With HSE06, we obtain for Rb2AgAuBr6 (space group I4/mmm) a computed lowest direct bandgap of 0.84 eV. With HSE06, we obtain for trigonal BiAlIrO₆ (space group P312, trigonal) a computed lowest direct bandgap of 0.87 eV and a ρ_calc of 7.98 g/cc. With HSE06, we obtain for NbI4Br (space group I4) a computed lowest direct bandgap of 1.69 eV. Calculations on orthorhombic ordered Cs₀.₇₅Li₀.₂₅Sn (space group Cmcm, orthorhombic) with HSE06 yield a computed lowest direct bandgap of 1.32 eV. Calculations on triclinic Ca₂Hf₃Ta₂O₁₃ (space group P-1, triclinic) with HSE06 yield a computed lowest direct bandgap of 5.11 eV. Calculations on monoclinic NaBa₂LuO₂(O₂)₂ (space group C2, monoclinic) with HSE06 yield a computed lowest direct bandgap of 5.04 eV. With HSE06, we obtain for cubic TlF (space group Fm-3m, cubic) a computed lowest direct bandgap of 2.98 eV. Calculations on TlAcTe2 (space group R-3m) with HSEsol yield a computed lowest direct bandgap of 2.17 eV and a ρ_calc of 7.30 g/cc. Calculations on rhombohedral KSi₂O₄Cl (space group R-3m, rhombohedral) with HSE06 yield a computed lowest direct bandgap of 5.04 eV. With HSE06, we obtain for ScSiTe3 (space group R-3) a computed lowest direct bandgap of 1.68 eV. Calculations on orthorhombic Th₂HfPt₃Sn₃ (space group Imm2, orthorhombic) with HSE06 yield a computed lowest direct bandgap of 1.18 eV. Calculations on monoclinic LiTlI₄ (space group C2, monoclinic) with PBE yield a computed lowest direct bandgap of 1.57 eV. Calculations on tetragonal PbTiO₃ (space group P4mm, tetragonal) with HSE06 yield a computed lowest direct bandgap of 3.98 eV. Calculations on Ba2PbO4 (space group I4/mmm) with HSE06+D3 yield a computed lowest direct bandgap of 3.47 eV, a ρ_calc of 7.61 g/cc and an energy relative to the most stable decomposition products of -19 meV atom⁻¹. Experiment gives Ba2PbO4 (I4/mmm) a density of 7.34 g/cm³ (tetragonal). With r²SCANh, we obtain for monoclinic LiBeB₃N₄ (space group Cm, monoclinic) a computed lowest direct bandgap of 5.08 eV and a ρ_calc of 1.99 g/cc. With r²SCAN+U, we obtain for rhombohedral MnSnF₆ (space group R-3, rhombohedral) a computed lowest direct bandgap of 3.01 eV. Calculations on tetragonal K₂MgP₂ (space group P-42₁m, tetragonal) with HSE06 yield a computed lowest direct bandgap of 2.05 eV. With HSE06, we obtain for BaAu2SiS4 (space group I-42m) a computed lowest direct bandgap of 1.78 eV, a ρ_calc of 6.23 g/cc and an energy relative to the most stable decomposition products of 123 meV atom⁻¹. Calculations on BiCuOS (space group P4/nmm) with HSE06 yield a computed lowest direct bandgap of 1.55 eV. Measurements on it find a band gap of 1.1 eV (tetragonal ZrCuSiAs type, powder, 300 K, UV-Vis diffuse reflectance). Calculations on orthorhombic LaSc₂UO₆ (space group Pmc2₁, orthorhombic) with r²SCAN+U yield a computed lowest direct bandgap of 1.42 eV. Calculations on orthorhombic PbIBr (space group Pnma, orthorhombic) with HSE06 yield a computed lowest direct bandgap of 3.45 eV. Calculations on tetragonal KBeAs (space group P4/nmm, tetragonal) with r2SCAN yield a computed lowest direct bandgap of 1.44 eV. Calculations on MnVSe2 (space group P-3m1) with HSE06 yield a computed lowest direct bandgap of 2.79 eV. With r2SCAN, we obtain for tetragonal ThCl₄ (space group I4₁/amd, tetragonal) a computed lowest direct bandgap of 4.19 eV. Calculations on cubic CsAgPdCl₆ (space group F-43m, cubic) with HSEsol yield a computed lowest direct bandgap of 1.21 eV, a ρ_calc of 3.84 g/cc and an energy relative to the most stable decomposition products of 89 meV atom⁻¹. With r²SCAN+rVV10, we obtain for PbFCl-type CaHCl (space group P4/nmm, tetragonal) a computed lowest direct bandgap of 4.19 eV. With HSE06, we obtain for tetragonal LiTlZn₂Se₄ (space group I-42m, tetragonal) a computed lowest direct bandgap of 1.80 eV. Calculations on orthorhombic CsLiHfO₃ (space group Cmcm, orthorhombic) with HSE06 yield a computed lowest direct bandgap of 6.08 eV. With HSE06, we obtain for rhombohedral Ra₃Cd₂O₃S₂ (space group R3m, rhombohedral) a computed lowest direct bandgap of 2.90 eV. Calculations on tetragonal RhVO₄ (space group I4₁md, tetragonal) with HSE06 yield a computed lowest direct bandgap of 1.38 eV. Calculations on triclinic LiCaAgC₄ (space group P1, triclinic) with HSE06 yield a computed lowest direct bandgap of 4.16 eV. With HSE06, we obtain for Rb2PbMgF6 (space group Fm-3m) a computed lowest direct bandgap of 6.72 eV, a ρ_calc of 4.93 g/cc and an energy relative to the most stable decomposition products of 15 meV atom⁻¹.